First-principles data

- Ti2Pd2InSb in No. 43, Pd_In (q = 0) center, 24-atom supercell, referenced to the pure elements: PET-OMat-S (machine-learned potential) E_f 1.2 eV
- Sc2N (11-20) surface in No. 186, 4.8 Å thick: HISS calculated energy gap 0.0 eV
- FeRhNi6 in No. 187, V_Ni (q = 0) center (site 2 of 2), 24 atoms per supercell: GGA-PBEsol density of states within about 0.4 eV of the Fermi energy 1.184 states/eV per atom, spin polarization near the Fermi level -50.58 %, net spin magnetisation per cell 22.25 μB, maximum local spin moment 2.977 μB
- Mn4GaAl, (100) film, t_film ≈ 8 Å, surface ∥ parent {110}_tet, Si replacing the outermost Al: HSE magnetization M 2.4 μB/atom
- NaCaP (110) surface in No. 216, 19.0 Å thick: r2SCAN+D3(BJ) conduction band minimum below the vacuum level 2.2 eV
- SnGe2Si4 in No. 1, Tl_Sn center (next to 1 Ge, 1 Si and 2 Sn), on 1 of 4 sublattice sites: r²SCAN ΔE_sub 0.4 eV
- Zr5Cu2Al (100) surface in No. 139, 6.4 Å thick: GGA-PBEsol density of states within about 0.2 eV of the Fermi energy 1.153 states/eV per atom
- Cs2KRbTe4Se2 in No. 8: HSE average nearest-neighbor distance for tellurium atoms 2.576 Å, average nearest-neighbor distance for selenium atoms 2.576 Å
- NbIrCo4 in No. 216, Ir_Co (q = 0) center, 24 atoms per supercell: HSE (remark: doubtful: the run may have ended in a false, metastable or unconverged electronic or spin state) density of states within about 0.4 eV of the Fermi energy 0.314 states/eV per atom, spin polarization near the Fermi level -8.63 %, net spin magnetisation per cell 29.66 μB, maximum local spin moment 2.128 μB
- YSbS3 in P21/m, (010) surface, 8.1 Å film: HSE E_surf 0.4 J/m²
- Al2SiO5 in Cmcm: GW (G₀W₀@HSE06) calculated energy gap 9.0 eV [expt.: Al2SiO5 (Pnma): band gap = 9.1 eV (single crystal, XPS valence edge plus core-level electron energy loss onset)]
- TaNi2Al (110) surface in No. 225, 12.6 Å thick: HSEsol+SOC electron work function 4.5 eV
- HgGaTeI in No. 156, sheet, 2-layer-thick film: mBEEF calculated minimum vertical band gap 1.183 eV
- Cd4HgSeTe4 in Cm, (010) surface, 6.8 Å film: HSE valence band maximum below the vacuum level 5.7 eV
- Sc2C in No. 166, Sc_i (q = 0) center, 36 atoms per supercell: GGA-PBEsol density of states within about 0.4 eV of the Fermi energy 0.755 states/eV per atom
- Cu2ZrSSeTe (001) surface in No. 12, 7.0 Å thick: PET-OMAD-S+D3(BJ) (machine-learned potential) E_surf 0.8 J/m²
- LaIr4Ge6 in I-42m, (001) surface, 8.9 Å film: MVS electron work function 4.8 eV
- NbVO5 in P-1: AM05 (remark: doubtful: it includes the strain energy of another functional's geometry) formation energy -2.6 eV atom⁻¹
- CsRbAg6Te2S2 in Cm: r²SCAN polycrystalline transverse sound velocity 1.218 km s⁻¹, elastic Debye temperature θD 124.3 K
- CaLa2In9 in No. 123, V_In (q = 0) center (site 3 of 4), 24-atom supercell, referenced to the pure elements: HSE (remark: doubtful: it includes the strain energy of another functional's geometry) E_f 1.2 eV
- ZnAc2O4 in No. 139: SG4 V/N 15 A^3/atom
- AgCuHgGeS4 in No. 82, As_S center, on 1 of 16 sublattice sites: HSE calculated maximum gap around the Fermi energy 0.489 eV, calculated highest occupied to lowest unoccupied eigenvalue gap 0.000 eV
- Fe in P6/mmm, (11-20) surface, 3.8 Å film: MGGAC electron work function 4.7 eV [expt.: Fe (α, Im-3m): work function = 4.48 eV (Richardson work function, not temperature-corrected, thermionic emission)]
- Ag2CuTiS4 in No. 121, substitutional vanadium on the Ti site, on 1 of 4 sublattice sites: SevenNet-l3i5 (machine-learned potential) ΔE_sub 1.1 eV